MnPd<sub>5</sub>Pt<sub>2</sub> (Pbam) | DFT (r2SCAN) | volume: 15 A^3/atom
K<sub>3</sub>NaTh<sub>2</sub>Te<sub>6</sub> (C2/m) | r²SCAN+rVV10 | volume: 37 A^3/atom
La2Ag (P4/mmm) | DFT (r2SCAN) | volume: 31 A^3/atom
La5P4Te (Immm) | r²SCAN+rVV10 | volume: 29 A^3/atom
NbNi<sub>2</sub>TeSe<sub>2</sub> (P2<sub>1</sub>/m) | r²SCAN+rVV10 | volume: 21 A^3/atom
Fe<sub>6</sub>PdPt<sub>3</sub> (P2<sub>1</sub>/m) | DFT (r2SCAN) | volume: 14 A^3/atom
PuNi3 (R-3m) | DFT (r2SCAN) | volume: 14 A^3/atom; vs experiment: volume = 14.64 Å³/atom (diffraction)
Ca<sub>6</sub>As<sub>2</sub>PBr<sub>3</sub> (C2/m) | r²SCAN+rVV10 | volume: 27 A^3/atom
Fe<sub>2</sub>Pd<sub>3</sub>Pt<sub>4</sub> (C2/m) | DFT (r2SCAN) | volume: 15 A^3/atom
CaAuZnGe<sub>2</sub> (I-4m2) | DFT (r2SCAN) | volume: 20 A^3/atom
Mg<sub>2</sub>BiBr (Cmcm) | r²SCAN+rVV10 | volume: 32 A^3/atom
CoAlCl<sub>6</sub> (C2) | r²SCAN+U+rVV10 | volume: 21 A^3/atom